First-principles data

Calculations on YLa2Mg in #99 (+1.6% biaxial strain in the (001) plane) with MACE-MPA-0 (machine-learned potential) (remark: without LO-TO splitting) yield a highest Γ-point phonon frequency of 200 cm-1.
With DFT (PBEsol), we obtain for silver thiogallate in #166 (remark: without LO-TO splitting) a highest Γ-point phonon frequency of 402 cm-1. Experiment gives AgGaS2 (I-42d) a highest zone-centre phonon of 368 cm⁻¹ (a transverse E mode).
With SevenNet-l3i5 (machine-learned potential), we obtain for AlB2-type zirconium diboride (-2.4% uniaxial strain along [1-100], other dimensions held) (remark: without LO-TO splitting) a highest Γ-point phonon frequency of 801 cm-1.
With DFT (PBEsol), we obtain for CdAgCsO2 in #12 (remark: without LO-TO splitting) a highest Γ-point phonon frequency of 422 cm-1.
Calculations on ZnAl2SnN4 in Pm with DFT (PBEsol) (remark: without LO-TO splitting) yield a highest Γ-point phonon frequency of 722 cm-1.
Calculations on tantalum disulfide in #166 (-0.8% uniaxial strain along [1-100]) with DFT-LDA (remark: without LO-TO splitting) yield a highest Γ-point phonon frequency of 385 cm-1. In experiments on unstrained TaS2 (2H, P63/mmc), the highest zone-centre phonon is 400 cm⁻¹ (Raman spectroscopy).
With DFT (PBEsol), we obtain for CuPd3 in #194 (remark: without LO-TO splitting) a highest Γ-point phonon frequency of 249 cm-1.
Calculations on Al3PSb2 in I-4m2 with DFT (PBEsol) (remark: without LO-TO splitting) yield a highest Γ-point phonon frequency of 380 cm-1.